[HSE06 hybrid DFT] Sr2Hg2U3O12 in C2/m: calculated direct band gap = 2.62 eV
[HSE06 hybrid DFT] Ruddlesden–Popper Cs2SnI2Cl2 in I4/mmm: calculated direct band gap = 2.02 eV, calculated band-gap energy (incl. SOC) = 1.84 eV [experiment: optical gap 2.62 eV, band gap 2.62 eV]
[HSE06 hybrid DFT] Ba(SeH)2 in P-1: calculated direct band gap = 4.21 eV
[HSE06 hybrid DFT] Li6Zr4S11 in C2/m: calculated direct band gap = 1.97 eV
[HSE06 hybrid DFT] MgZnGa4N4 in P-3m1: calculated direct band gap = 2.47 eV, density ρ = 6.05 g/cm3
[r2SCAN meta-GGA] defect chalcopyrite HgGa2S4 in I-4: calculated direct band gap = 2.05 eV [experiment: smallest direct gap 2.84 eV (thiogallate, 300 K, optical)]
[HSE06 hybrid DFT] cesium silver bismuth bromide in I4/m: calculated direct band gap = 3.24 eV [experiment: Cs2AgBiBr6 (Fm-3m): smallest direct gap 2.5 eV (film, optical absorption)]
[HSE06 hybrid DFT] PtPI in F-43m: calculated direct band gap = 1.31 eV